Computed values

crystal, symmetry, case, theory, remark, result, measured
Al₂TeSe, No. 160, -, PBE+D3(BJ)+SOC, -, electron effective mass 0.36 electron masses, -
cubic STO, No. 221, "input space group Pmmm, No. 47", rigid-ion Morse (force field), -, Poisson's ratio (Hill average) 0.261; longitudinal speed of sound in a polycrystal 7.676 km/s; transverse speed of sound in a polycrystal 4.368 km/s; elastic Debye temperature 630.2 K, "Poisson's ratio = 0.226 (perovskite, cubic, 298 K, Hill average of single-crystal constants, ultrasonic pulse), longitudinal speed of sound = 8.03 km/s (perovskite structure, polycrystal), transverse speed of sound = 4.77 km/s (perovskite, isotropic aggregate), Debye temperature = 490 K"
RbNiHfF7, Cmcm, -, PBE+U, -, largest spin moment on one atom 1.860 μB, -
SnGe₄SiN₈, No. 12, (010) in-plane biaxial strain of +2.4%, PBE, -, longest distance from Sn to its first shell of neighbours 2.144 Å; strain normal to the (010) plane -0.919 %, -
orthorhombic indium monosulfide, -, external pressure of 1 GPa, PBEsol, -, volume 22.3 Å³ per atom, InS (Pnnm) at ambient pressure: volume = 23.29 Å³/atom (diffraction)
Ru₃Co₂Al₅, No. 10, uniaxially strained by +1.5% along [100], PBEsol, -, density of states within about 0.2 eV of the Fermi level 0.635 states/eV per atom, -
Ti3VC2N2, Cm, -, PET-MAD-S 1.6 (machine-learned potential), -, lowest optical phonon at the zone centre (negative if imaginary) 187.2 cm⁻¹, -
Cs₂ZrF₄Br₂, No. 123, uniaxially strained by +2% along [001], PBEsol, doubtful, density of states at the Fermi level 0.386 states/eV per atom, -
WMoAl₁₀, No. 149, (0001) in-plane biaxial strain of +2%, SCAN, -, density of states within about 0.4 eV of the Fermi level 0.196 states/eV per atom, -
ZrO2, Pca21, "-3.6% biaxial strain in the (100) plane, other dimensions held", rigid-ion Morse (force field), -, "energy relative to the unstrained cell 64.61 meV/atom; mean in-plane stress, positive in tension -26.74 GPa", -
CdZnTe₂, No. 160, (0001) in-plane biaxial strain of +1%, LDA, -, electron effective mass 0.07 electron masses, -
CaAl₂ZrO₆, No. 155, -, HSE06@PBE, -, theoretical smallest direct gap 5.692 eV, -
MgZn₂SSe₂, No. 156, -, r²SCAN, without LO-TO splitting, highest zone-center phonon 345 cm⁻¹, -
VNiSi, No. 216, lattice parameters set to TaNiSi values, PBEsol, -, elastic constant C12 81.28 GPa; elastic constant C44 77.38 GPa; largest spin moment on one atom 0.801 μB; Poisson's ratio (Hill average) 0.263; longitudinal speed of sound in a polycrystal 6.174 km/s; transverse speed of sound in a polycrystal 3.501 km/s, -
Ir₈GeSi₇, No. 146, -, SevenNet-l3i5 (machine-learned potential), without LO-TO splitting, highest zone-center phonon 379 cm⁻¹, -
Pb2ZrSnO6, Amm2, -3% biaxial strain in the (100) plane, PBE0@PBE, -, theoretical band gap 4.63 eV, -
villiaumite (sodium fluoride), -, uniaxially strained by +2% along [110], vdW-DF-cx, -, "energy relative to the unstrained cell 1.044 meV/atom; uniaxial stress, positive in tension 1.316 GPa", -
TaWMo₂Ge₄Si₄, No. 44, external pressure of 10 GPa, PBE, -, lattice constant a 4.584 Å; lattice constant b 9.168 Å; lattice constant c 8.031 Å; density 9.442 g/cm³; mean distance to the nearest neighbour 2.629 Å; shortest distance from Ge to its first shell of neighbours 2.630 Å, -
WMo, No. 40, -, SCAN, -, volume 15.8 Å³ per atom, -
Mn₄SeTe₃, No. 99, -, LAK, not the ground state; doubtful: it includes the strain energy of another functional's geometry, formation energy 0.15 eV per atom, -
CuZnS₂, No. 115, (110) in-plane biaxial strain of -1%, PBE, -, "density of states within about 0.2 eV of the Fermi level 0.689 states/eV per atom; mean Fermi velocity 3.227 10⁵ m/s; energy relative to the unstrained cell 0.898 meV/atom; mean in-plane stress, positive in tension -0.637 GPa", -
GeSi2O6, C2, +1.2% biaxial strain in the (010) plane, LDA, -, volume 11.9 Å³ per atom, -
Ru3Ni, Cmc21, -2% uniaxial strain along [001], r²SCAN+rVV10, -, density of states within about 0.2 eV of the Fermi level 1.015 states/eV per atom, -
Ga7P4As2Sb, R3m, -0.75% uniaxial strain along [0001], PBE, -, "energy relative to the unstrained cell 0.579 meV/atom; uniaxial stress, positive in tension -0.959 GPa", -
zinc-blende hafnium carbide, -, -, GW (G0W0@LDA), "doubtful: the step to a band edge, which was taken from another method's bands, may not hold here", theoretical smallest direct gap 0.705 eV, -
aluminum nitride, No. 194, -, PBEsol, -, lattice constant a 2.838 Å; lattice constant c 4.860 Å; density 4.015 g/cm³; mean distance to the nearest neighbour 2.040 Å; shortest distance from N to its first shell of neighbours 2.040 Å; longest distance from N to its first shell of neighbours 2.040 Å, "AlN (hexagonal, P63mc): density = 3.255 g/cm³ (298 K)"
SnZnSSe, -, "freestanding sheet, lattice parameters set to SnCdSSe values", PBEsol, doubtful, electron affinity 4.38 eV, -
Cr₂TiS₄, No. 12, uniaxially strained by +1% along [001], SevenNet-0 (machine-learned potential), -, "energy relative to the unstrained cell 0.515 meV/atom; uniaxial stress, positive in tension 0.990 GPa", -
Hf₃ZrO₈, No. 12, -, LDA, -, shortest distance from O to its first shell of neighbours 2.064 Å; longest distance from O to its first shell of neighbours 2.075 Å, -
aluminum oxide, No. 58, external pressure of 4 GPa, PBE, -, volume 12.4 Å³ per atom, Al2O3 (R-3c) at ambient pressure: volume = 8.53 Å³/atom (diffraction)
Ba₃TaTi₂O₉, No. 123, uniaxially strained by -1.5% along [100], PBE, -, "density of states within about 0.4 eV of the Fermi level 0.188 states/eV per atom; largest spin moment on one atom 0.216 μB; energy relative to the unstrained cell 2.600 meV/atom; uniaxial stress, positive in tension -4.015 GPa", -
Sr₂ZrSnO₆, No. 225, -, HSE06, -, theoretical band gap 5.86 eV, -